When Ti₃Au₅ (P4/mmm, no. 123) (under +2.25% shear between [001] and [100]) is calculated with r2SCAN, the calculated band gap is 0.00 eV.
We ran HSE06+D3(BJ) on Pt₂S₂SeTe (P2₁/m, no. 11) and found that its calculated band gap is 0.35 eV.
When Sr₅CaO₆ (C2/m, no. 12) ((010)-plane biaxial strain: -3%) is calculated with PBEsol+D3(BJ), the calculated band gap is 3.12 eV.
When C₁₈H₁₀Cl₂O₂S₂ (P1̄, no. 2) is calculated with optB86b-vdW, the calculated band gap is 1.28 eV. In experiments on C18H10Cl2O2S2 (P-1), the optical gap is 2.08 eV (295 K, optical spectroscopy).
We ran PBEsol on Cs2GaInI6 (P4/mmm) and found that its calculated band gap is 0.00 eV.
When Ti₂PtS₆ (P3̄m1, no. 164) is calculated with HSE06+D3(BJ), the calculated band gap is 0.45 eV.
We ran rVV10 on In₃Te₄ (R3̄m, no. 166) (+0.8% strain applied along the [11̄00] axis) and found that its calculated band gap is 0.00 eV.
We ran HSE06+D3 on C₇H₉NO₂S (P1, no. 1) (under 1 GPa) and found that its calculated band gap is 5.08 eV.
When Sn₄Se₅S (C2/m, no. 12) is calculated with HSE06, the calculated band gap is 0.00 eV.
We ran PBEsol on FeIr₄Ni₄ (I4/mmm, no. 139) (using the FeCo₄Ni₄ cell parameters) and found that its calculated band gap is 0.00 eV.
We ran PBEsol on Pb₄Sn₃S₂Te₅ (Cm, no. 8) (remark: doubtful: the gap is so narrow that the bands may be crossed or inverted) and found that its calculated band gap is 0.14 eV.
We ran HSE06 on W₃Cr₃C₂N₄ (P3m1, no. 156) and found that its calculated band gap is 0.00 eV.